First-principles data

tantalum pentoxide (space group Pbam, No. 55), N at the O position (site 1 of 3), sublattice concentration 1/20
functional: PBE
remark: doubtful: it includes the strain energy of another functional's geometry
substitution energy E_sub: 4.80 eV

InGaSeTe (space group Cm)
functional: r²SCAN+D3(BJ)
harmonic mean of the directional hole effective masses: 0.257 mₑ

NiO (space group P42/mmc), (101) surface, 4.9 Å film
functional: PBEsol+U
remark: doubtful: it includes the strain energy of another functional's geometry
surface energy per unit area: 1.46 J/m²

nickel monoaluminide, (110) film, t ≈ 14 Å, outermost Al atoms replaced with Pt
functional: PBEsol
work function φ: 5.29 eV

zinc-blende CdTe (space group F-43m)
functional: PET-OMat-S (machine-learned potential)
volume per atom: 36.4 Å3/atom
observed: volume = 34.01 Å³/atom (diffraction)

B19 PtMo
functional: LDA
lattice parameter along the a axis: 4.437 Å
length of lattice vector b: 2.708 Å
unit-cell parameter c: 4.895 Å
D_calc: 16.44 g cm⁻³
mean NN distance: 2.708 Å
minimum interatomic distance: 2.708 Å
observed: a = 4.475, b = 2.729, c = 4.914 Å (on the paper's own axes); PtMo (phase not stated): density = 15.7 g/cm³ (approximate)

ZrHf (space group P-6m2, No. 187), Y at the Zr position, sublattice concentration 1/18
functional: PBE
substitution energy E_sub: 0.36 eV

anti-ThCr2Si2-type BiLa2O2
functional: r²SCAN
remark: doubtful: it includes the strain energy of another functional's geometry
ΔE_f: -2.98 eV atom⁻¹